Simulation summary

| formula | symmetry | system | method | remark | result | observed |
|---|---|---|---|---|---|---|
| c-Zr3N4 | - | +0.5% biaxial strain in the (110) plane | PET-OMat-S (machine-learned potential) | - | volume per atom 11.2 Å³/atom | unstrained Zr3N4 (I-43d): volume 10.94 Å³/atom (diffraction) |
| monoclinic KNaLi2Be4P4 | #12 | - | r2SCAN | - | volume per atom 16.5 Å³/atom | - |
| In2Au3Sb5 | R3m | on the lattice of In2Ga3Sb5 | PBEsol | - | DOS within ~0.2 eV of EF 0.600 states/eV per atom | - |
| rhombohedral Hf2CrMn3 | #166 | +1.5% uniaxial strain along [1-100] | r2SCAN | doubtful | calculated energy band gap 0.00 eV | - |
| rhombohedral CsKS | #166 | - | LDA | - | GH 7.57 GPa; Young's modulus (Voigt–Reuss–Hill average) 20.28 GPa; elastic modulus C11 29.74 GPa; elastic modulus C12 16.03 GPa; elastic modulus C13 17.47 GPa | - |
| Sr2SiO4 | P21/m | - | MS-B86bl | - | formation enthalpy -2.89 eV per atom | Sr2SiO4 (phase not stated): formation enthalpy -549.99 kcal/mol (298 K) |
| cubic NaYOsH6 | #216 | - | PBEsol+D3(BJ) | - | softest optical mode frequency at q = 0 (negative if unstable) 170.1 cm^-1; direction-averaged optical dielectric constant 5.493; orientationally averaged refractive index in the long-wavelength limit 2.344; optical anisotropy Δn (ne − no) 0.000 | - |
| Hf3ZrNb2N6 | P-6m2 | - | PBEsol | - | formation enthalpy -1.65 eV per atom | - |
| monoclinic YAlTe2 | #6 | - | PBEsol | without LO-TO splitting | top zone-centre optical mode 301 cm^-1 | - |
| YAP (YAlO3) | - | -1.2% uniaxial strain along [100] | r²SCAN+D3(BJ) | - | calculated energy band gap 6.22 eV | - |
| rhombohedral CaPd2Sn | #166 | +4.5% uniaxial strain along [1-100] | PET-OMat-S (machine-learned potential) | - | strain energy 13.10 meV atom⁻¹; σ_uniaxial (tensile > 0) 4.056 GPa | - |
| rhombohedral In4GaPSb4 | #160 | - | rMS-RPBEl | - | DOS within ~0.2 eV of EF 0.044 states/eV per atom | - |
| tetragonal ordered Ba1.5Ca0.5Mg | #123 | - | PBEsol | doubtful | Drude plasma energy ħω_p along the c axis 2.052 eV | - |
| Cs2K2ZnSb2 | R-3m | - | SevenNet-0 (machine-learned potential) | - | formation enthalpy -0.43 eV per atom | - |
| InCrO2 | R-3m | +1.5% biaxial strain in the (11-20) plane | PBEsol | without LO-TO splitting | top zone-centre optical mode 493 cm^-1 | - |
| trigonal Pd2PtIn3 | #164 | - | rev-vdW-DF2 | - | formation enthalpy -0.41 eV per atom | - |
| Sn8S3Se4Te | R3m | - | PET-MAD-S 1.6 (machine-learned potential) | - | elastic modulus C44 24.02 GPa; Poisson's ratio (Hill) 0.265; polycrystalline longitudinal elastic wave velocity vl 3.007 km s⁻¹; transverse elastic wave velocity in the polycrystal 1.700 km s⁻¹; elastic Debye temperature θD 186.4 K | - |
| orthorhombic Nb5Cr | #65 | at 10 GPa | PBEsol | - | DOS within ~0.2 eV of EF 1.209 states/eV per atom | - |
| orthorhombic La2InGa3Al4 | #38 | +1.6% uniaxial strain along [001] | PBEsol | - | DOS within ~0.2 eV of EF 0.493 states/eV per atom; strain energy 1.003 meV atom⁻¹; σ_uniaxial (tensile > 0) 0.840 GPa | - |
| monoclinic MgAl2F8 | #12 | - | PBEsol+D3(BJ) | - | calculated energy band gap 6.79 eV | - |
| rhombohedral LuLaN2 | #166 | - | PBEsol | - | volume per atom 15.4 Å³/atom | - |
| hexagonal BaZnCu | #187 | - | LDA | - | volume per atom 24.0 Å³/atom | - |
| tetragonal CaAg2InS4 | #121 | - | HSE06 | - | elastic modulus C33 77.87 GPa; elastic modulus C44 5.64 GPa; Poisson's ratio (Hill) 0.374 | - |
| trigonal InBNP | #156 | at 2.5 GPa | r2SCAN | - | volume per atom 13.6 Å³/atom | - |
| tetragonal ordered MgSe0.5Te0.5 | #122 | - | PBEsol | - | volume per atom 29.5 Å³/atom | - |
| CsRbGe2F6 | Pm | - | PBEsol | without LO-TO splitting | top zone-centre optical mode 540 cm^-1 | - |
| tetragonal In4SbAsBi2 | #82 | - | r2SCAN | - | softest optical mode frequency at q = 0 (negative if unstable) 31.62 cm^-1 | - |
| Sc3Al2GaN6 | P3m1 | - | HISS | - | calculated direct band gap 4.802 eV; hole effective mass (harmonic mean over directions) 0.724 m₀ | - |
| monoclinic InGaS2Te | #9 | - | PBEsol | - | bulk modulus 21 GPa | - |
| La2Zn3NiAl2 | P3m1 | - | PET-OMat-S (machine-learned potential) | without LO-TO splitting | top zone-centre optical mode 278 cm^-1 | - |
| triclinic LuAlBr5Cl | #1 | - | rVV10 | - | volume per atom 29.4 Å³/atom | - |
| Sb4Se3 | R-3m | - | r²SCAN+D3(BJ) | - | formation enthalpy -0.18 eV per atom | - |